{"formula": "CaNi₄Sb₂", "sg": "R-3m", "xc": "HSE06 hybrid DFT", "DOS within ~0.2 eV of E_F [states/eV per atom]": 0.387}
{"formula": "La₄PdPt₃Si₄", "sg": "P1", "case": "C2-type ordering", "xc": "DFT (PBEsol)", "volume per atom [Å³ per atom]": 21.6}
{"formula": "KInS₂", "sg": "Pna2₁", "measured": "KInS2 (C2/c): volume = 27.91 Å³/atom (diffraction)", "xc": "r2SCAN meta-GGA", "volume per atom [Å³ per atom]": 28.6}
{"formula": "Pt₂Co₃Ni₂Al₇", "sg": "P2/m", "case": "shear strain of +4.5% between the [010] and [100] directions", "xc": "vdW-DF2", "remark": "doubtful", "total energy per atom referenced to zero strain [meV atom⁻¹]": 7.323, "τ_shear [GPa]": 3.935}